r2SCAN+D3(BJ) run on NbWO4 (Pm) finished: volume per atom = 11.8 Å^3/atom
PET-OMat-S (machine-learned potential) run on orthorhombic barium disilicide, +1.5% uniaxial strain along [001] finished: E(ε) − E(0) = 0.857 meV atom⁻¹, σ (uniaxial, tension positive) = 0.611 GPa
PBEsol run on rhombohedral MgCaO2 (R-3m, rhombohedral), -2.4% biaxial strain in the (0001) plane (remark: without LO-TO splitting) finished: ω_max(Γ) = 534 cm^-1
PBEsol run on LiBaSb (P63/mmc) finished: volume per atom = 30.7 Å^3/atom [lab value: volume 31.22 Å³/atom (293 K, diffraction)]
r2SCAN run on cubic aluminum nitride (Fm-3m, cubic), -1.2% biaxial strain in the (001) plane finished: low-frequency dielectric constant = 17.4 [lab value: unstrained AlN (P63mc): static permittivity 8.8 (at 10 GHz)]
optB88-vdW run on tetragonal Ti2VCu (P42/mmc, tetragonal) finished: DOS near EF (about ±0.4 eV) = 1.131 states/eV per atom
PBEsol run on trigonal Ga2BP3 (P3m1, trigonal) finished: speed of sound (shear waves, polycrystal) = 4.072 km/s, Debye temperature from elastic wave velocities = 521.1 K
PBEsol run on tetragonal ordered Mg0.5Zn0.5SiP2 (I-4, tetragonal) finished: volume per atom = 19.7 Å^3/atom
PBEsol run on hexagonal ordered Mo2Sn0.5Ge0.5C (P-6m2, hexagonal) finished: lowest zone-center optical phonon frequency (negative if imaginary) = 66.01 cm^-1, ab-plane electron-phonon resistivity at room temperature = 31.59 μΩ-cm, phonon-limited electrical resistivity ρc at room temperature = 73.55 μΩ-cm, electron-phonon coupling parameter = 0.751, mean free path le of conduction electrons at room temperature = 2.795 nm
PBEsol run on Hf3N4 (R-3m) finished: lowest zone-center optical phonon frequency (negative if imaginary) = 62.77 cm^-1
PBEsol run on BaSrCl4 (R-3m) finished: harmonic mean of the directional hole effective masses = 1.165 m_0, Voigt–Reuss–Hill shear modulus = 13.54 GPa, isotropic Young's modulus in the Voigt–Reuss–Hill (VRH) scheme = 36.05 GPa, elastic stiffness coefficient c11 = 52.03 GPa, elastic stiffness coefficient c12 = 26.07 GPa, elastic stiffness coefficient c13 = 28.58 GPa
r2SCAN run on tetragonal MgPt5As (P4/mmm, tetragonal) finished: lowest zone-center optical phonon frequency (negative if imaginary) = 72.58 cm^-1
vdW-DF3-opt2 run on monoclinic Ca6S5Se (C2/m, monoclinic), -2% uniaxial strain along [100] finished: volume per atom = 22.9 Å^3/atom
r2SCAN+D3(BJ) run on YTiBr6 (R3) (remark: doubtful: the run may have ended in a false, metastable or unconverged electronic or spin state) finished: formation energy per atom = -1.97 eV/atom
BLYP run on tetragonal Ca2HgP2 (I4/mmm, tetragonal) finished: theoretical energy gap = 0.49 eV
MACE-MPA-0 (machine-learned potential) run on BiSbO4 (Cm) finished: formation energy per atom = -1.45 eV/atom
r2SCAN run on orthorhombic CuPtAl2 (Cmmm, orthorhombic) finished: volume per atom = 13.7 Å^3/atom
TM run on tetragonal AlSnS2 (I4/mcm, tetragonal) finished: volume per atom = 22.9 Å^3/atom
PBEsol run on rhombohedral Ca2Pt3Si (R-3m, rhombohedral) finished: B0 = 138 GPa
r2SCAN+D3(BJ) run on tetragonal LaAu2ZnGa (I-4m2, tetragonal), on the lattice of SrAu2ZnGa finished: DOS near EF (about ±0.2 eV) = 0.619 states/eV per atom
DD-r2SCANH run on monoclinic In2BiSbS2 (Cm, monoclinic), -3% uniaxial strain along [010], other dimensions held finished: theoretical minimum vertical band gap = 1.517 eV
MACE-MPA-0 (machine-learned potential) run on trigonal HfVW (P3m1, trigonal) (remark: without LO-TO splitting) finished: ω_max(Γ) = 185 cm^-1
PET-OMAD-S (machine-learned potential) run on rhombohedral rubidium chloride (R3m, rhombohedral) finished: Debye temperature from elastic wave velocities = 159.7 K [lab value: RbCl (NaCl structure, Fm-3m): Debye temperature 169 K (298 K, from elastic constants, from room-temperature elastic constants)]
AM05 run on hexagonal Y3CuAl3Ge2 (P-62m, hexagonal) finished: DOS near EF (about ±0.2 eV) = 0.441 states/eV per atom
HSE12 run on tetragonal Pt4NbV3 (I4/mmm, tetragonal) finished: volume per atom = 14.4 Å^3/atom
LDA run on tetragonal ZrCrN (P4/nmm, tetragonal) finished: DOS near EF (about ±0.2 eV) = 0.568 states/eV per atom
PBEsol run on rhombohedral La4Mg3Ga (R-3m, rhombohedral) finished: elastic stiffness coefficient c33 = 92.10 GPa, elastic stiffness coefficient c44 = 19.52 GPa, ν (Hill average) = 0.262, longitudinal sound speed in the polycrystalline material = 3.739 km/s, speed of sound (shear waves, polycrystal) = 2.123 km/s, Debye temperature from elastic wave velocities = 230.2 K
LDA+U run on tetragonal TiGeO4 (I-4m2, tetragonal) finished: volume per atom = 11.1 Å^3/atom
HSE06 run on monoclinic ordered InSb0.6As0.4 (C2, monoclinic) finished: formation energy per atom = -0.27 eV/atom
PET-OMAD-S (machine-learned potential) run on tetragonal SrAg2Te2 (I4/mmm, tetragonal) finished: elastic stiffness coefficient c44 = 14.06 GPa, ν (Hill average) = 0.329, longitudinal sound speed in the polycrystalline material = 3.279 km/s, speed of sound (shear waves, polycrystal) = 1.655 km/s, Debye temperature from elastic wave velocities = 185.2 K
r2SCAN run on tetragonal Cd2MgSTe2 (I-4m2, tetragonal) finished: formation energy per atom = -0.79 eV/atom
LDA run on monoclinic B4N2AsP (Pm, monoclinic) (remark: doubtful: it includes the strain energy of another functional's geometry) finished: formation energy per atom = -0.32 eV/atom